formula  symmetry  system  expt.  functional  result
trigonal Ga3AsSb2  P3m1  -  -  PBE  unit-cell parameter a 4.292 Å; lattice parameter c 10.50 Å; crystallographic density D_x 5.228 g/cc; average nearest-neighbor distance 2.588 Å; separation of the closest pair of atoms 2.492 Å
zinc-blende InAs  F-43m  Ge substituting for As, 6.25% Ge  -  PBE  unit-cell parameter a 6.189 Å; ⟨d⟩ from the doped site to its 4 NNs 2.640 Å; change in cell volume per atom 0.105 %
SiSSe  -  bismuth atom occupying a selenium lattice site in a sheet, on 1 of 12 sublattice sites  -  HSE06  calculated widest gap in the density of states around E_F 0.817 eV; calculated HOMO-LUMO gap 0.000 eV; largest atomic spin magnetic moment 0.165 Bohr magnetons
trigonal ordered Sn0.25Si0.75  P3m1  -  -  HSEsol  calculated band gap E_g 0.45 eV
tetragonal MnFePdNi  P4mm  -  -  PBEsol  mean density of states in a window of roughly ±0.2 eV centred on E_F 0.728 states/eV per atom; average Fermi velocity 3.462 10⁵ m/s; spin polarisation of the electronic states near the Fermi level -50.41 %; Hill shear modulus 76.83 GPa; E_VRH 201.4 GPa; stiffness matrix element C11 295.8 GPa
tetragonal CoRu  P4/mmm  copper atom occupying a ruthenium lattice site, on 1 of 16 sublattice sites  -  PBEsol  substitution energy E_sub 0.14 eV
orthorhombic Ba2BiSbO4Cl2  Amm2  neutral chlorine vacancy (21-fold site), supercell of 30 atoms  -  r²SCAN+D4  net spin magnetization integrated over the cell 1 Bohr magnetons; largest atomic spin magnetic moment 0.017 Bohr magnetons
SnPtSe4  -  2D slab  -  HSEsol  E_vac − E_VBM 6.08 eV
orthorhombic auric oxide(010) surface  Fdd2  9.6 Å thick film  -  PBE  calculated band gap E_g 0.21 eV
cubic Th3ScAs4  Pm-3m  -  -  PBEsol  volume per atom 25.3 Å³ per atom
zinc(II) oxide(10-10) surface  -  8.5 Å thick film  ionisation energy 7.82 eV ((10-10) face)  HSE06@PBE  E_vac − E_VBM 7.36 eV
monoclinic ordered WS1.5Se0.5  Cm  -  -  PET-OMAD-S+D3(BJ) (machine-learned potential)  volume per atom 17.1 Å³ per atom